| formula | space group | system | method | result | measured |
|---|---|---|---|---|---|
| delta1-molybdenum mononitride | - | - | DFT-PBE | formation enthalpy -0.3 eV per atom | MoN (phase not stated): formation enthalpy -70 kJ/mol, or -0.363 eV/atom |
| LiSb3O8 | P21/c | at 3 GPa | DFT-PBEsol | volume 11 Å^3/atom | LiSb3O8 (P21/c) at ambient pressure: volume 11.20 Å³/atom (diffraction) |
| WMoSe₄ | Pmmn | +1% strain along [010], no Poisson relaxation | HSE06+D3(BJ)-ATM | calculated bandgap energy 1.3 eV | Mo0.5W0.5Se2 (monolayer, P63/mmc): optical gap 1.65 eV (monolayer, 12 K, photoluminescence) |
| TiReSe4 | P-6m2 | - | rev-vdW-DF2 | volume 21 Å^3/atom | - |
| Si₂GeSn | P-4m2 | +1.6% strain along [110], no Poisson relaxation | DFT-PBE | strain energy 1.912 meV/atom; uniaxial normal stress (compression negative) 1.639 GPa | - |
| Ba2FeNbO6 | Amm2 | -1% biaxial strain in the (001) plane | DFT-PBE | a 8.389 Å; unit cell dimension b 5.662 Å; lattice parameter c 5.747 Å; density ρ 6.319 g/cm³; average nearest-neighbor distance 2.150 Å; shortest Fe nearest-neighbour distance 2.015 Å | - |
| Ge₂SbScTe₅ | P3m1 | biaxial ε_∥ = +2.4%, (0001) plane | DFT (LDA) | volume 29 Å^3/atom | - |
| SnZn4SSe4 | C2/m | - | PET-OMat-S (machine-learned potential) | volume 21 Å^3/atom | - |
| Cs₂PdAgF₆ | Fm-3m | - | PET-MAD-S 1.6 (machine-learned potential) | volume 17 Å^3/atom | - |
| GeSn₅ | P3m1 | under uniaxial strain of -3% in the [0001] direction | DFT-PBEsol | volume 32 Å^3/atom | - |
| Ag₂NiSn | F-43m | under uniaxial strain of -0.5% in the [001] direction | PET-MAD-S 1.6 (machine-learned potential) | strain energy 0.004 meV/atom; uniaxial normal stress (compression negative) -0.010 GPa | - |
| orthorhombic magnesium germanium nitride | Pna2₁ | biaxial ε_∥ = +3%, (100) plane | HSE06@PBE | calculated bandgap energy 3.9 eV | MgGeN2 (Pna21): band gap 4.28 eV (film, optical transmittance) |
| AgCuSn | I4/mmm | - | PET-OMat-S (machine-learned potential) | volume 19 Å^3/atom | - |
| Lu3AsSe3 | R3m | - | DFT (r2SCAN) | direction-averaged hole mass m_h (harmonic mean) 0.474 m_e | - |
| TaNbC₂ | P-6m2 | - | DFT-PBE | softest optical mode frequency at q = 0 (negative if unstable) 106.5 cm^-1 | - |
| NiAs-type manganese(II) oxide | - | - | DFT-PBEsol | magnetization M 0.0 Bohr magnetons per atom | - |